Computed values

[DFT (PBEsol)] Sb4S3Te3 [C2/m, no. 12]: atomic volume = 27.8 Å^3/atom
[MACE-MPA-0 (machine-learned potential)] ilmenite-type LiNbO3: elastic modulus C44 = 15.18 GPa
[DFT (r2SCAN)] Na6S5O [P31m, no. 157], neutral sodium vacancy (V_Na) (11-fold site), 36-atom cell, from the pure elements: defect formation enthalpy ΔHf = 2.43 eV
[HSE06@PBE] AlBN2, (11-20) thin film, about 9 Å thick ({110} on the underlying cubic axes), with Sb for the outermost N: calculated lowest direct band-gap energy E_dir = 2.036 eV
[r²SCAN+rVV10] MoWTe4 [C2/m, no. 12], free-standing 2D crystal, 2 layers: cleaving energy = 0.38 J/m2
[DFT (PBEsol)] Y2O3 [Pbcn]: ΔEf = -3.59 eV/atom [experiment: Y2O3 (Ia-3): formation enthalpy -1906.7 kJ/mol]
[DFT (r2SCAN)] Ag2NiSn [P4/nmm, no. 129], (1 0 0) slab, 6.2 Å film: electron work function = 4.45 eV
[DFT (PBE)] Hf2SnPbSi4O16 [Imm2, no. 44]: mh* (harmonic average over directions) = 1.903 mₑ, formation energy referenced to the Cmm2 phases of HfSnSi2O8 and HfPbSi2O8 = 1.938 meV atom⁻¹
[DFT (r2SCAN)] chalcopyrite MgSnP2, neutral tin vacancy (V_Sn), 32-atom cell: average outward breathing displacement of the defect's nearest neighbours = -0.034 angstrom, maximum host-atom displacement = 0.074 angstrom
[PET-OMat-S (machine-learned potential)] Pt3SSe5 [P3m1, no. 156], sulfur-site phosphorus (P_S), 1 in 4 (remark: doubtful: it includes the strain energy of another functional's geometry): ΔE_sub = 0.20 eV
[DFT (PBEsol)] orthorhombic NiGe: atomic volume = 13.1 Å^3/atom [experiment: volume 13.40 Å³/atom (diffraction)]
[DFT (PBEsol)] MgMnMo2N4 [P-3m1, no. 164]: magnetization M = 0.24 μB/atom
[DFT (PBEsol)] Ni2GaAl [P4/mmm, no. 123]: average DOS within approximately ±0.4 eV of the Fermi level = 0.450 states/eV per atom
[DFT (r2SCAN)] LaYNb2O8 [P2]: me* = 1.88 mₑ
[LDA+SOC] W3MoSe4Te2S2 [Pm, no. 6] (remark: doubtful: it includes the strain energy of another functional's geometry): ΔEf = -0.57 eV/atom
[hybrid DFT (HSE06)] WSSe, free-standing 2D crystal (remark: doubtful): EA = 3.29 eV